Calculated properties

## InTe, sheet, on the lattice of InSe
LDA results
ionisation energy: 4.87 eV

## W$_2$MoSi$_6$ (tungsten molybdenum silicide) [C222], +1% uniaxial strain parallel to [001]
PBE results
lattice parameter along the a axis: 4.601 Å
b: 7.976 Å
lattice constant c: 6.698 Å
density ρ: 8.541 g/cm^3
average nearest-neighbour interatomic distance: 2.590 Å
shortest Mo–neighbor distance in the first coordination shell: 2.598 Å

## CaZnO$_2$ (calcium zinc oxide) [C2/m]
LDA results
remark: doubtful
directionally averaged hole effective mass (harmonic mean): 1.080 mₑ

## BiSb (bismuth antimonide) [P4/mmm], initial space group P4/mmm
PBEsol+D3(BJ) results
calculated band gap: 0.00 eV

## Cd$_2$MgS$_2$Se [P3m1]
PBE0@PBE results
calculated direct band gap: 2.587 eV

## Ba$_2$ScNbO$_6$ (barium scandium niobium oxide) [P4/mmm]
PBE results
volume per atom: 14.5 Å³/atom

## fluorite-type CoSi$_2$ [Fm$\bar{3}$m]
GFN1-xTB (tight binding) results
volume per atom: 13.7 Å³/atom
observed: volume = 12.87 Å³/atom (diffraction)

## Zr2TiO6 [P-3m1]
PBE results
calculated band gap: 1.92 eV

## ordered inverse spinel Mg$_2$TiO$_4$, (001) biaxial strain, ε$_∥$ = -4.5%, ε$_⊥$ = 0
LDA results
average nearest-neighbour interatomic distance: 1.881 Å
shortest O–neighbor distance in the first coordination shell: 1.849 Å
longest O–neighbour distance in the first coordination sphere: 2.006 Å

## MoReS4 [P-6m2]
rev-vdW-DF2 results
electronic DOS in a window of about ±0.2 eV centered on the Fermi energy: 0.569 states/eV per atom
spin polarisation of the electronic states near the Fermi level: 11.68 %
highest spin moment of any atom: 0.315 μB

## Sn$_2$GeSeTe$_2$ [P$\bar{3}$m1]
PET-MAD-S 1.6 (machine-learned potential) results
E$_{form}$: -0.23 eV atom⁻¹

## half-Heusler TiCoSb [F$\bar{4}$3m], at p = 4 GPa
r2SCAN results
volume per atom: 16.3 Å³/atom